formula & space group & case & method & remark & cell volume per atom [Å^3/atom] & expt. \\
\hline
Cs2SrSn2Se2S2 & C2/m & - & hybrid DFT (HSE06) & - & 34 & - \\
Ni1 V1 & P4/mmm & - & HISS+SOC & - & 11 & - \\
B2 O6 Si1 Zn1 & R-3 & - & DFT (r2SCAN) & - & 8 & - \\
V5Mo & C2/m & - & DFT (r2SCAN) & - & 14 & - \\
Al2Si & P-3m1 & - & r²SCAN+D3(BJ) & - & 18 & - \\
Ge7C & Amm2 & - & DFT (r2SCAN) & - & 20 & - \\
In3 Pd2 & P-3m1 & ε_[0001] = +2.4%, uniaxial & hybrid DFT (HSE06) & - & 20 & - \\
In1 Mg2 & P-62m & - & DFT (PBEsol) & - & 23 & - \\
Ir1 Mn1 Ni1 Ta1 & Pmmm & - & r²SCAN+rVV10 & - & 14 & - \\
Ca3PbF8 & Pm-3m & +1.6% biaxial strain in the (001) plane & PET-OMAD-S (machine-learned potential) & - & 15 & - \\
As2 In2 K1 O1 Rb1 & Cm & - & r²SCANh & - & 27 & - \\
Er1 F1 S1 & P4/nmm & - & SevenNet-0 (machine-learned potential) & not the ground state & 16 & volume = 15.94 Å³/atom (diffraction) \\
Sc1 Ti1 & P-3m1 & (2+2) SL & DFT (PBEsol) & - & 20 & - \\
Ag1 Ca2 Sb1 & Fm-3m & - & DFT (r2SCAN) & - & 27 & - \\
Ca1 Ga3 Mg1 & I-4m2 & - & PET-OMat-S (machine-learned potential) & - & 21 & - \\
Cu1 Nb2 O6 & P-1 & - & DFT (PBEsol) & not the ground state & 12 & Cu1 Nb2 O6 (Pbcn): volume = 11.26 Å³/atom (diffraction) \\
NbMo7 & Cmmm & - & PET-OMAD-S (machine-learned potential) & - & 16 & - \\
ordered Zr0.5Ti0.5Al & P4/mmm & - & PET-OMat-S (machine-learned potential) & - & 18 & - \\
Hf1 N2 Ti2 & Immm & under 5 GPa & PET-OMat-S (machine-learned potential) & - & 12 & - \\
Hf1 Li1 Pb1 Rh1 & F-43m & - & vdW-DF3-opt1 & - & 17 & - \\
D022 HfAl3 & - & - & HISS & - & 17 & - \\
Al1 O2 Pd1 & R-3m & - & mBEEF & - & 10 & - \\
In2 Mg1 S4 & P-42m & - & MS2 & - & 25 & In2 Mg1 S4 (Fd-3m): volume = 21.80 Å³/atom (diffraction) \\
ordered In0.5Ga0.5P0.25As0.75 & R3m & under 2 GPa & PET-OMAD-S (machine-learned potential) & - & 24 & - \\